We ran HSE12s on AgAu2Sn in Cmc21 (remark: doubtful: it relaxed to a cell whose proportions differ from the given one's by over 8%) and found that its calculated band gap is 0.00 eV.
When the (001) surface plane of cubic CaZrF6 in Fm-3m (4.3 Å film) is calculated with HSE06 hybrid DFT, the calculated band gap is 8.14 eV.
When Fe2RuB3 in R32 is calculated with HISS, the calculated band gap is 0.00 eV.
When Ag2GeS3 in P21/c is calculated with DFT (PBEsol), the calculated band gap is 0.78 eV. When Ag2GeS3 (Cmc21) is measured, the band gap is 1.98 eV (optical absorption edge).